First-principles data

With HSE06+D3(BJ), we obtain for 4H-SnS2 (P6_3mc) a calculated band gap of 1.92 eV. Experimentally, it has a band gap of 2.22 eV (4-layer polytype, optical absorption).